DFT results

crystal	space group	case	measured	method	remark	computed VBM–CBM gap [eV]
Pb<sub>4</sub>S<sub>2</sub>SeTe	I-42m, tetragonal	-	-	AM05	-	0.29
LaYTl<sub>2</sub>S<sub>4</sub>	P2/m, monoclinic	biaxially strained by +2.4% in the (001) plane, cell otherwise fixed	-	DSH	-	2.68
strontium zirconium oxide	R-3, rhombohedral	-	-	vdW-DF3-opt1	-	4.75
YBiV2O8	I-4m2	-	Bi0.5Y0.5VO4 (alloy, I41/amd): band gap 2.7 eV (diffuse reflectance onset)	HSE06 hybrid DFT	-	4.02
pyrochlore scandium disilicate	Fd-3m, cubic	8 GPa	-	HSE06 hybrid DFT	-	5.81
Sc<sub>2</sub>Br<sub>4</sub>ICl	Cm, monoclinic	-	-	sX-LDA	-	3.44
LaNi2Sn	R-3m	-	-	optB88-vdW	-	0.00
InGaN<sub>2</sub>	P-4m2, tetragonal	-	In0.5Ga0.5N (alloy, wurtzite, P63mc): band gap 1.75 eV (film, 295 K, optical absorption)	TASK	-	1.15
Ca2BiI	R-3m	-	-	HSE06 hybrid DFT	-	1.71
GeSi<sub>2</sub>	Imma, orthorhombic	uniaxially strained by -1% along [010]	-	HSE06 hybrid DFT	-	0.97
Cd<sub>2</sub>MnSe<sub>3</sub>	P6<sub>3</sub>mc, hexagonal	-	-	HISS	not the ground state	1.91
palladium selenate	C2/c, monoclinic	-	-	HSE06 hybrid DFT	-	3.36
HfZrRu2Sb2	P-4m2	-	-	vdW-DF2	-	0.00
NbW<sub>2</sub>Mo	Fm-3m, cubic	-	-	HSE06 hybrid DFT	-	0.00
Na<sub>2</sub>Pb<sub>2</sub>S<sub>3</sub>	C2/m, monoclinic	uniaxial ε_[001] = +1.5%, ε<sub>⊥</sub> = 0	-	HSE12	-	2.16
Cs<sub>2</sub>AgPbF<sub>6</sub>	Fm-3m, cubic	-	-	HSE06 hybrid DFT	-	0.00
BaOsO<sub>3</sub>	Pm-3m, cubic	-	band gap 0 eV (a metal, no gap)	r2SCAN meta-GGA	-	0.00
Na<sub>2</sub>HOCl	P2<sub>1</sub>/m, monoclinic	-	-	mTASK	-	8.32
CdZn<sub>3</sub>Se<sub>3</sub>Te	Pmm2, orthorhombic	uniaxially strained by +1.2% along [010]	-	DFT (PBEsol)	-	0.76
BaIrGe	P4/nmm, tetragonal	biaxially strained by +3% in the (001) plane, cell otherwise fixed	-	DFT-LDA	-	0.00
Cs<sub>2</sub>Rb<sub>2</sub>BeAsP	R3m, rhombohedral	+2.25% (0001) biaxial strain	-	PBEsol+D3(BJ)+SOC	-	0.64
Mg1 S1 Se2 Te1 Zn3	Pmm2	-	-	HSE06 hybrid DFT	-	2.02
Cd2Sn2AsSb3	C2	+1.5% uniaxial strain along [100]	-	HSE06 hybrid DFT	doubtful: the k-points may have missed a band edge, or a crossing of bands	0.16
Li<sub>2</sub>NaInI<sub>4</sub>	P2/m, monoclinic	-	-	HSE06 hybrid DFT	-	2.74